MACE-MPA-0 (machine-learned potential) run on hexagonal BaAgP (space group P6_3/mmc, no. 194) finished: volume = 26.3 Å3/atom [measured: volume 25.76 Å³/atom (diffraction)]
GGA-PBEsol run on orthorhombic PbZn3SSe3 (space group Pmm2, no. 25) finished: volume = 24.7 Å3/atom
MS1 run on MgBeZn2Se4 (space group P3m1) finished: volume = 22.5 Å3/atom
HSE run on RbLiTa2O6 (space group Pmm2) finished: volume = 12.8 Å3/atom
HSE run on orthorhombic In4AlP3Sb2 (space group Imm2, no. 44) finished: volume = 28.0 Å3/atom
HISS run on orthorhombic Cs4Au4Se2TeS (space group Imm2, no. 44) finished: volume = 38.2 Å3/atom
MS0 run on trigonal In3NAs2 (space group P3m1, no. 156), +1% isotropic strain within the (10-10) plane finished: volume = 24.2 Å3/atom
vdW-DF-C09 run on monoclinic CsRb2AuC4N4 (space group Cc, no. 9) (remark: doubtful: the cell isn't fully relaxed) finished: volume = 21.7 Å3/atom